At the PBE+D3 level, tetragonal PbBi intermetallic (P4/mmm) shows an electronic density of states near the Fermi level (within about 0.2 eV) of 0.504 states/eV per atom and an average band velocity magnitude at E_F of 11.90 10⁵ m/s.

At the DFT (PBE) level, tetragonal NdGdV2O6 (neodymium gadolinium vanadium oxide) (P4/mmm) (remark: doubtful) shows a near-E_F spin polarization of 28.20 %.

At the r2SCAN meta-GGA level, hcp Al (P63/mmc) (+1% biaxial strain in the (0001) plane, other dimensions held) shows an electronic density of states near the Fermi level (within about 0.2 eV) of 0.389 states/eV per atom and an average band velocity magnitude at E_F of 15.31 10⁵ m/s.

According to DFT (PBE), orthorhombic VFeCoNi intermetallic (Pmmm) (remark: doubtful) has a crystallographic density D_x of 8.272 g/cm3, a mean nearest-neighbour (NN) spacing of 2.509 Å, a lattice parameter along the a axis of 3.522 Å, a unit-cell edge length b of 3.575 Å, a unit-cell edge length c of 3.578 Å and a mean bond length between the V site and its 12 nearest neighbours of 2.516 Å.

According to PW91, α-quartz SiO2 (P3221) has an atomic volume of 12.7 Å^3/atom. As measured, SiO2 (P3221) has a volume of 13.03 Å³/atom (diffraction).

At the DFT (PBE) level, tetragonal WTiGe2Si2 (P4mm) (remark: doubtful: it includes the strain energy of another functional's geometry) shows an E_f of -0.19 eV per atom.

At the DFT (PBE) level, monoclinic Sr2HfRuO6 (strontium hafnium ruthenium oxide) (C2/m) (remark: doubtful: it includes the strain energy of another functional's geometry) shows an E_f of -2.61 eV per atom.

At the DFT (PBE) level, In8SeSTe6 (Cmm2) (+3% uniaxial strain along [001]) shows a lattice parameter along the a axis of 7.102 Å, a unit-cell edge length b of 11.99 Å, a unit-cell edge length c of 12.46 Å, a crystallographic density D_x of 5.616 g/cm3, a mean nearest-neighbour (NN) spacing of 2.931 Å and a minimum first-shell distance around Te of 2.849 Å.

According to PW91, PdCoO2 delafossite (remark: doubtful) has an electronic density of states near the Fermi level (within about 0.2 eV) of 0.186 states/eV per atom.

At the r2SCAN meta-GGA level, monoclinic Y2ScAlN4 (yttrium scandium aluminum nitride) (P2/m) (at 4 GPa) shows an atomic volume of 12.1 Å^3/atom.

At the DFT (PBEsol) level, trigonal K3NaTe2O6 (P-3) (-3.6% biaxial strain in the (0001) plane, other dimensions held) shows an orientationally averaged effective hole mass (harmonic average) of 2.030 mₑ, a strain energy of 14.27 meV per atom and a mean in-plane normal stress in the tension-positive convention of -3.669 GPa.

At the DFT (PBE) level, hexagonal Ba2Hf2As3Br3 (P-6m2) (on the lattice of Ba2Hf2P3Br3) shows an electronic density of states near the Fermi level (within about 0.2 eV) of 0.292 states/eV per atom.

According to HSE06 hybrid DFT, a two-dimensional crystal of Sn3GeSSe2Te (remark: doubtful) has an ionization potential (IP) of 4.72 eV.

According to CHGNet 0.3.0 (machine-learned potential), ZrWC (P3m1) (-2.25% biaxial strain in the (11-20) plane) has a strain energy of 11.09 meV per atom and a mean in-plane normal stress in the tension-positive convention of -5.694 GPa.

According to DFT (PBE), rhombohedral TiMoC (titanium molybdenum carbide) (R3m) has an electronic density of states near the Fermi level (within about 0.2 eV) of 0.738 states/eV per atom, an average band velocity magnitude at E_F of 2.553 10⁵ m/s, an orientationally averaged unscreened plasma frequency of 3.314 eV, a bare in-plane plasma frequency ω_p,ab of 3.212 eV, an intraband plasma frequency ω_p (E ∥ c) of 3.508 eV and a direction-averaged ρλ of 13.71 10⁻¹⁶ Ω m².

According to EAM (force field), Fe2Co3Pt3 (P-4m2) (+1.5% shear strain between [001] and [100]) has a strain energy of 0.769 meV per atom and a shear component of the stress tensor of 1.330 GPa.

At the EAM (force field) level, orthorhombic Fe3Co2Ni intermetallic (Cmmm) (+0.75% biaxial strain in the (010) plane) (remark: doubtful: it relaxed to a cell whose proportions differ from the given one's by over 8%) shows an atomic volume of 11.5 Å^3/atom.

At the SCAN level, fluorite-type CoSi2 (Fm-3m) (at 12 GPa) (remark: without LO-TO splitting) shows a highest Γ-point phonon frequency of 386 cm-1.

According to PET-OMat-S+D3(BJ) (machine-learned potential), trigonal Cs2TiF6 (cesium titanium fluoride) (P-3m1) (+2.4% uniaxial strain along [1-100], other dimensions held) has a strain energy of 1.419 meV per atom and a σ_uniaxial (tensile > 0) of 0.970 GPa.

At the DFT (PBE) level, α-CdSO4 (+3% biaxial strain in the (100) plane) shows an electron band mass of 0.44 mₑ.

According to DFT-LDA, cubic NiFe intermetallic (Pm-3m) has an electronic density of states near the Fermi level (within about 0.2 eV) of 1.664 states/eV per atom, an average band velocity magnitude at E_F of 2.401 10⁵ m/s, a near-E_F spin polarization of -80.12 % and a max. atomic spin moment m_s of 2.586 μB. In the lab, Fe0.5Ni0.5 (alloy, Fm-3m) shows an ordered moment of 2.6 μB (for Fe, neutron diffraction and magnetometry).

According to PET-MAD-S 1.6 (machine-learned potential), In2AuGaP4 (Pmm2) (-2.4% biaxial strain in the (100) plane) has a strain energy of 9.908 meV per atom and a mean in-plane normal stress in the tension-positive convention of -2.920 GPa.

According to PET-OMAD-S (machine-learned potential), orthorhombic SnSiO4 (Cmmm) (-0.5% biaxial strain in the (001) plane) has a strain energy of 0.646 meV per atom and a mean in-plane normal stress in the tension-positive convention of -2.109 GPa.

At the MACE-MPA-0 (machine-learned potential) level, hexagonal LiZnC12 (lithium zinc carbide) (P6/mmm) (remark: doubtful: it relaxed to a cell whose proportions differ from the given one's by over 8%) shows an E_f of -0.06 eV per atom.

At the PET-MAD-S 1.6 (machine-learned potential) level, trigonal ZnSiN2 (P3m1) (+1% biaxial strain in the (11-20) plane) (remark: without LO-TO splitting) shows a highest Γ-point phonon frequency of 1008 cm-1.

At the DFT (PBEsol) level, orthorhombic TiSi2O6 (C222) (+1% biaxial strain in the (001) plane) shows an atomic volume of 15.9 Å^3/atom.

According to r2SCAN meta-GGA, monoclinic ZrCl4 (zirconium chloride) (P2/c) (remark: doubtful) has an electron band mass of 3.22 mₑ.

According to PET-OMat-S (machine-learned potential), C11b FeAl2 has an E_f of -0.36 eV per atom. In the lab, FeAl2 (P-1) shows a formation enthalpy of -81.46 kJ/mol (298 K).

According to MACE-MPA-0 (machine-learned potential), tetragonal In4P2AsSb (P-4m2) (at 8 GPa) has a lowest zone-center optical phonon frequency (negative if imaginary) of 35.11 cm-1.

At the r2SCAN+rVV10 level, TlCu4Se3 (P4/mmm) (remark: doubtful: it includes the strain energy of another functional's geometry) shows an E_f of -0.24 eV per atom.

At the DFT (PBEsol) level, trigonal Ta2Nb3MoC6 (tantalum niobium molybdenum carbide) (P3m1) (-1% biaxial strain in the (11-20) plane) shows a lattice parameter along the a axis of 3.115 Å, a unit-cell edge length c of 15.15 Å, a crystallographic density D_x of 10.47 g/cm3, a mean nearest-neighbour (NN) spacing of 2.185 Å, a minimum first-shell distance around Ta of 2.180 Å and a longest center-to-vertex distance in the Ta coordination polyhedron of 2.210 Å.

According to SevenNet-0 (machine-learned potential), monoclinic LaZrFe4Si4 (lanthanum zirconium iron silicide) (C2/m) has a shear modulus (VRH average) of 55.88 GPa and a modulus of elasticity (Hill average) of 149.7 GPa.